formula, space group, case, functional, volume [Å³/atom], measured
zinc platinum oxide (ZnPtO3), Cmcm, -, SevenNet-l3i5 (machine-learned potential), 10.8, -
BiCrMn6O12, Cm, -, PBE+U, 11.0, -
barium hafnium oxide (BaHf3O6), P4/mmm, -, PBEsol, 13.5, -
B1 LiCl, -, +2.4% (110) biaxial strain, PBE, 17.6, unstrained LiCl (Fm-3m): volume = 17.00 Å³/atom (diffraction)
ZrSiC2, P63mc, +2% (0001) biaxial strain, PET-OMat-S+D3(BJ) (machine-learned potential), 13.6, -
intermetallic LaAu, Cmcm, -, PET-OMat-S (machine-learned potential), 27.9, -
intermetallic Hf4AuCuAl6, C2/m, +0.5% (001) biaxial strain, PET-OMat-S (machine-learned potential), 17.2, -
Zn5Hg2S6Te, R3m, -, r²SCAN+D3(BJ), 22.2, -